First-principles data

PET-OMat-S (machine-learned potential) predicts that aluminum gallium nitride (AlGa2N3) in Imm2, no. 44 (biaxially strained by +1.5% in the (001) plane) has a frequency of the lowest Γ-point optical mode (negative values denote imaginary frequencies) of 176.1 1/cm. DFT (PBEsol) gives Nb2Ru4CuAl3 in Amm2 (+1.6% biaxial strain in the (010) plane, other dimensions held) a DOS near EF (about ±0.2 eV) of 0.533 states/eV per atom, a strain energy per atom of 9.968 meV atom⁻¹ and an average of the two in-plane principal stresses (tension taken as positive) of 6.938 GPa. HSE06@PBE gives strontium hafnium tantalum oxide (SrHfTa2O8) in Cm, no. 8 a calculated energy band gap of 5.07 eV. DFT (PBEsol) gives vanadium sulfide (VS2) in Pa-3, no. 205 a magnetic moment of 0.47 μB per atom. MS2 predicts that wurtzite BAs has an elastic stiffness constant C33 of 395.4 GPa and an elastic stiffness constant C44 of 115.6 GPa. DFT (PBEsol) gives titanium palladium silicide (TiPdSi2) in Pmn2_1, no. 31 (-0.5% strain applied along the [001] axis) a DOS near EF (about ±0.2 eV) of 0.423 states/eV per atom, a strain energy per atom of 0.275 meV atom⁻¹ and an applied uniaxial stress (σ > 0 for tension) of -1.090 GPa. PBE+D3(BJ) gives zirconium chloride (ZrCl4) in P2/c, no. 13 (remark: doubtful) a hole effective mass (harmonic mean over directions) of 1.843 m0. MACE-MPA-0 (machine-learned potential) gives Cd2CaN2 in I4/mmm an average volume per atom of 17.3 Å^3/atom. rev-vdW-DF2 gives titanium tin selenide (TiSn2Se6) in R-3, no. 148 a calculated energy band gap of 0.00 eV. DFT (PBEsol) predicts that lead zirconium tin oxide (Pb2ZrSnO6) in Pmm2, no. 25 (biaxially strained by +2.4% in the (010) plane) has a me* of 0.51 m0. MACE-MPA-0 (machine-learned potential) gives Ag4CuNiSb2 in Pmm2 (remark: without LO-TO splitting) a top zone-centre optical mode of 156 1/cm. PET-OMat-S (machine-learned potential) gives ordered Zr0.5Ti0.5N in Cm, no. 8 a formation energy per atom of -1.75 eV/atom. DFT (PBEsol) gives strontium titanium tin oxide (Sr2TiSnO6) in I4/m, no. 87 (biaxially strained by -4.5% in the (100) plane) a calculated energy band gap of 3.38 eV. DFT (PBE) predicts that intermetallic Nb7Ni6 in R-3m, no. 166 (+3% (0001) biaxial strain, out-of-plane dimension fixed) has an average nearest-neighbor distance ⟨dNN⟩ of 2.605 Å, a shortest Nb–X distance (X in the first shell) of 2.586 Å and a longest Nb–X distance (X = first-shell neighbor) of 3.235 Å. MACE-MPA-0 (machine-learned potential) gives calcium cadmium arsenide (CaCd2As2) in P-3m1, no. 164 (biaxially strained by +1.5% in the (0001) plane) a frequency of the lowest Γ-point optical mode (negative values denote imaginary frequencies) of 59.58 1/cm. DFT (PBEsol) gives bismuth ruthenium iron oxide (BiRuFe2O6) in R3, no. 146 an average volume per atom of 11.3 Å^3/atom. DFT-LDA predicts that HfGe2SiO8 in Imm2, no. 44 (pressurized to 4 GPa) has a hole effective mass (harmonic mean over directions) of 1.448 m0. DFT (PBE) predicts that VMnB4 in Pmmm (+2.4% biaxial strain in the (100) plane) has a magnetic moment of 0.29 μB per atom. DFT (PBEsol) gives Zn4ZrSb2As2 in P4/mmm (-1.5% biaxial strain in the (001) plane) an average volume per atom of 21.4 Å^3/atom. DFT (PBE) gives orthorhombic MnNiGe in Pnma, no. 62 (uniaxial ε_[010] = +3.6%, ε⊥ = 0) a DOS near EF (about ±0.4 eV) of 0.544 states/eV per atom, a spin polarization around the Fermi energy of -27.45 %, a maximum local spin moment of 3.090 Bohr magnetons and a strain energy per atom of 9.310 meV atom⁻¹. DFT-LDA predicts that Ga3P2As in Cm, no. 8 has a hole effective mass (harmonic mean over directions) of 0.197 m0. Experiment gives Sr2Fe2O5 (Pnma) an ordered moment of 4.5 μB (for Fe, 77 K). DFT (PBE) predicts that strontium iron oxide (Sr2Fe2O5) in Ima2, no. 46 (ferromagnetic (100) planes stacked antiferromagnetically) has a maximum local spin moment of 3.747 Bohr magnetons. In experiments on GaP0.5As0.5 (alloy, F-43m), the band gap is 2.0 eV (300 K). r2SCAN meta-GGA gives CuPt-ordered GaP0.5As0.5 a calculated energy band gap of 1.44 eV. PBE+U gives hafnium titanium vanadium oxide (HfTiV2O8) in Pm, no. 6 (biaxially strained by +2.4% in the (010) plane) a magnetic moment of 0.17 μB per atom. DFT (PBE) predicts that C15 CaPd2 in Fd-3m (at 6 GPa) (remark: without LO-TO splitting) has a top zone-centre optical mode of 272 1/cm. r2SCAN meta-GGA gives Ir3Si in Pm-3m (on the lattice of Ni3Si) a frequency of the lowest Γ-point optical mode (negative values denote imaginary frequencies) of 183.4 1/cm. HSE06@PBE predicts that Cs2Ba2Cl5Br in Cmmm (on the lattice of Cs2Pb2Cl5Br) has a calculated direct band gap of 5.790 eV. r2SCAN meta-GGA predicts that lithium indium silicide (Li2InSi) in P6_3/mmc, no. 194 (pressurized to 2 GPa) has a DOS near EF (about ±0.2 eV) of 0.405 states/eV per atom. DFT (PBE) gives YIr2Si2 in I4/mmm a frequency of the lowest Γ-point optical mode (negative values denote imaginary frequencies) of 105.1 1/cm. In experiments on unstrained SrF2 (Fm-3m), the refractive index is 1.459 (at 300 nm). In experiments on unstrained SrF2 (fluorite, Fm-3m), the electronic permittivity is 2.07 (80 K). DFT (PBEsol) gives strontiofluorite (SrF2) (biaxially strained by +1% in the (110) plane) a frequency of the lowest Γ-point optical mode (negative values denote imaginary frequencies) of 203.4 1/cm, a mean electronic dielectric constant ε∞ of 2.272 and a n_avg (long-wavelength limit, mean over directions) of 1.507. As measured, Mo6Co7 (R-3m) has a volume of 12.90 Å³/atom (diffraction). SevenNet-l3i5 (machine-learned potential) predicts that Mo6Co7 μ phase has an average volume per atom of 12.8 Å^3/atom. revPBE gives a two-dimensional structure of vanadium chromium iodide (VCrI6) an electron work function of 5.14 eV.